Calculated properties

[SevenNet-l3i5 (machine-learned potential)] Ag2KPSe4 (I-42m): volume = 27.2 Å³/atom
[rev-vdW-DF2] PbTe (P63/mmc), -1.2% (11-20) biaxial strain: volume = 36.2 Å³/atom; vs observed: unstrained PbTe (Fm-3m): volume 29.18 Å³/atom (diffraction)
[GGA-PBEsol] SrRhGe3 (I4mm), at 2.5 GPa: volume = 19.2 Å³/atom
[r²SCAN+D3(BJ)-ATM] TiGeO4 (P2/c): volume = 9.6 Å³/atom
[r²SCAN+D3(BJ)-ATM] Zn2CdMgSe4 (I-42m): volume = 24.7 Å³/atom
[OFR2] Ni2YSi2 (I4/mmm), -2% (110) biaxial strain: volume = 14.3 Å³/atom; vs observed: unstrained Ni2YSi2 (I4/mmm): volume 14.97 Å³/atom (diffraction)
[r²SCAN] V2ZrC2 (R-3m): volume = 11.8 Å³/atom
[GGA-PBEsol] PdCd2 (I4/mcm): volume = 19.1 Å³/atom
[vdW-DF2] Sc3La (P-6m2): volume = 28.7 Å³/atom
[GGA-PBEsol] PbO2 (I41/amd): volume = 16.2 Å³/atom; vs observed: PbO2 (P42/mnm): volume 13.88 Å³/atom (diffraction)
[HSE] NbTaHfC3 (Imm2), -0.5% strain applied along the [100] axis: volume = 11.4 Å³/atom
[GGA-PBEsol] Cu2SrO2 (I41/amd): volume = 14.4 Å³/atom